SrTe2 (Pnma) by HLE17 -> calculated maximum gap around the Fermi energy 0.746 eV, calculated energy gap between occupied and unoccupied states 0.746 eV
RbNaPtAs2 (C2/c) by HSE06 -> calculated maximum gap around the Fermi energy 1.097 eV, calculated energy gap between occupied and unoccupied states 1.097 eV
Ba2In2O5 (Ima2), Tl substituting for In (4-fold site), 12.5% Tl by r2SCAN+D3(BJ) -> calculated maximum gap around the Fermi energy 1.263 eV, calculated energy gap between occupied and unoccupied states 1.263 eV [experiment: Ba2In2O5 (Ima2): optical gap = 2.94 eV (at an unstated temperature, by diffuse reflectance spectroscopy, on a polycrystal)]
Cs2SrSn2S4 (C2/m), Al_Sn, 1 out of 6 by r2SCAN -> calculated maximum gap around the Fermi energy 0.656 eV, calculated energy gap between occupied and unoccupied states 0.000 eV